Calculated properties

When SrPbScOsO6 (Cm, #8) is calculated with r2SCAN, the crystallographic density D_x is 8.06 g/cc, the energy relative to the most stable decomposition products is 2 meV atom⁻¹ and the atomization energy per atom is 5.72 eV atom⁻¹.
In experiments on SiS2 (Ibam), the formation enthalpy is -250 kJ/mol (298 K, thermochemical tables). When tetragonal SiS2 (I-42d) is calculated with r2SCAN, the formation energy from the elements is -0.74 eV atom⁻¹.